DFT results

PBEsol gives HfWO$_{5}$ in Pmc2$_{1}$ a cell volume per atom of 16.9 Å3/atom.
PET-OMat-S (machine-learned potential) predicts that Y2GeO5 in C2/c has a cell volume per atom of 14.6 Å3/atom. As measured, Y2GeO5 (C2/c) has a volume of 14.09 Å³/atom (300 K, diffraction).
PET-OMAD-S (machine-learned potential) gives Ni$_{4}$GeSi in P$\bar{6}$m2 (under 2.5 GPa) a cell volume per atom of 10.9 Å3/atom.
rev-vdW-DF2 gives titanium nitride (TiN) a cell volume per atom of 9.5 Å3/atom. In experiments on TiN (Fm-3m), the volume is 9.49 Å³/atom (diffraction).
rVV10 predicts that rhombohedral GeBiSbTe4 in R3m, no. 160 (+0.8% biaxial strain parallel to (0001)) has a cell volume per atom of 32.9 Å3/atom.
AM05 predicts that FeSi-type cobalt monogermanide has a cell volume per atom of 11.9 Å3/atom.
PET-MAD-S 1.6 (machine-learned potential) predicts that HZO (HfZrO$_{4}$) in P$\bar{4}$m2 (uniaxial strain ∥ [001]: +1.2%) has a cell volume per atom of 11.3 Å3/atom.
PBEsol gives WMoSi$_{4}$ in P2 (+2% (001) biaxial strain) a cell volume per atom of 13.7 Å3/atom.